First-principles data

formula  space group  theory  result  experiment
FeSi-type ruthenium monosilicide  P2$_1$3, cubic  r²SCAN0  magnetic moment 0.00 Bohr magnetons per atom  -
GeSiS$_3$  C2/m, monoclinic  r²SCAN+rVV10  theoretical density 2.98 g/cm³; ΔE vs. competing phases 66 meV atom⁻¹; atomisation energy per atom 4.13 eV per atom  -
olivine-type calcium thiosilicate  -  hybrid DFT (HSE06)  calculated minimum vertical gap between the valence and conduction bands 4.26 eV  -
low-pressure magnesium boronitride  -  DFT (r2SCAN)  volume 12.4 Å3/atom  volume = 12.46 Å³/atom (diffraction)